First-principles data

BaPt2Zn4 (space group I4/mmm) by PBEsol => density of states within about 0.2 eV of the Fermi level 0.390 states/eV per atom, shear modulus (Hill average) 42.79 GPa, Young's modulus (Hill average) 113.9 GPa, elastic constant C11 172.7 GPa, elastic constant C12 100.7 GPa, elastic constant C13 51.11 GPa
InYOSe₂ (space group P4/nmm) by PBEsol => lowest optical phonon at the zone centre (negative if imaginary) 25.23 cm⁻¹
Ag₅Sr (space group P6/mmm), (112̄0) plane strained biaxially by -3% by CHGNet 0.3.0 (machine-learned potential) (remark: without LO-TO splitting) => top optical phonon 180 cm⁻¹
In₄Ca₂S₇O (space group R3m) by r2SCAN => mean electron mass 0.29 electron masses
Cd₆HgSeTe₆ (space group R3m) by HSE06 => energy of formation -0.6 eV per atom
cubic FeLaO₃ (space group Pm3̄m) by SevenNet-l3i5 (machine-learned potential) => volume 12 Å³ per atom [expt.: FeLaO3 (Pnma): volume 12.10 Å³/atom (50 K, diffraction)]
Sc₃Te₂Se (space group P3̄m1), uniaxial [0001] strain of -1.5% by HSE06 => lowest optical phonon at the zone centre (negative if imaginary) 96.68 cm⁻¹
GaAl₃P₂As₂ (space group Amm2), uniaxial [100] strain of -1.6% by r2SCAN (remark: without LO-TO splitting) => top optical phonon 425 cm⁻¹
NaH2N (space group P-421m), -0.5% biaxial strain in the (001) plane by LDA => lowest optical phonon at the zone centre (negative if imaginary) 159.7 cm⁻¹
In₃CuNi₂ (space group P3̄m1) by r2SCAN => computed band gap 0.0 eV
IrRuGeSi (space group Cmmm) by PBEsol (remark: without LO-TO splitting) => top optical phonon 421 cm⁻¹
Co₂NiSiGe (space group P6̄m2) by PBEsol => density of states within about 0.2 eV of the Fermi level 0.898 states/eV per atom, shear modulus (Hill average) 81.25 GPa, Young's modulus (Hill average) 215.3 GPa, elastic constant C11 315.5 GPa, elastic constant C12 202.2 GPa, elastic constant C13 112.6 GPa
Zn₄CdO₅ (space group I4/mmm), in the MgZn₄O₅ lattice by OFR2 (remark: doubtful: the gap is so narrow that the bands may be crossed or inverted) => computed band gap 0.1 eV
BeZn5S3Te3 (space group P3m1) by PBEsol (remark: doubtful: the gap is so narrow that the bands may be inverted) => hole mass (harmonic mean over directions) 0.268 m_e
Sr7CaN4 (space group R3m) by PET-MAD-S 1.6 (machine-learned potential) => lowest optical phonon at the zone centre (negative if imaginary) 90.64 cm⁻¹
SnHfS₄ (space group P3m1), (0001) plane strained biaxially by +0.75% by HSE06+D3(BJ) => computed smallest direct gap 2.694 eV